[DFT-r2SCAN] cubic FeRhBe₂ (Fm3̄m) (remark: the magnetic order is undecided): net spin moment = 0.6 μ_B/atom
[r2SCAN+rVV10] rhombohedral ordered Sn₀.₂₅Ge₀.₇₅Te (R3m): net spin moment = 0.0 μ_B/atom
[DFT-HSE06] tetragonal ordered Mg₀.₅Hg₀.₅SiP₂ (I4̄): calculated energy band gap = 2.2 eV
[DFT-r2SCAN] Ba4Zn3Fe2Si3O16 (P1): B_0 = 83 GPa
[DFT-r2SCAN] tetragonal Mn₂Cu (I4/mmm): calculated energy band gap = 0.0 eV
[r2SCAN+rVV10] monoclinic InSn₃Sb (C2/m): ρ = 5.61 g/cm^3, cohesive energy E_c = 3.19 eV/atom, N(E_F) = 0.013 per eV per atom
[DFT-r2SCAN] orthorhombic ReMnGe₂ (Pmc2₁): mean atomic volume = 15 Å3/atom
[r2SCAN+rVV10] triclinic CuPI₅ (P1): net spin moment = 0.0 μ_B/atom
[LDA+U, by the generalised Bloch theorem] spinel Ni₂GeO₄: GBT spin-spiral energy gain ΔE vs. the lowest collinear state = 0.7 meV per magnetic atom, spin-spiral modulation wavelength with generalized Bloch boundary conditions = 10 Å
[DFT-r2SCAN] Ba2InNbO6 (Fm-3m): B_0 = 157 GPa
[DFT-r2SCAN] CaS (P4/nmm), no spin: E_f = -2.0 eV/atom [experiment: CaS (Fm-3m): formation enthalpy = -480 kJ/mol (298 K)]
[DFT-HSE06] Al5C3N (P63mc): calculated energy band gap = 1.6 eV [experiment: Al5C3N (alloy, P63/mmc): band gap = 2.2 eV]
[DFT-PBEsol] cubic MoMn(210) (Fd3̄m): work function = 4.3 eV
[DFT-r2SCAN] tetragonal Co₈Si(301) (I4/mmm): surface energy per unit area = 2.1 J m⁻²
[r2SCAN+rVV10] orthorhombic AgNiPS₄ (Pna2₁): net spin moment = 0.0 μ_B/atom
[DFT-r2SCAN] pyrite-type CoSe₂: B_0 = 92 GPa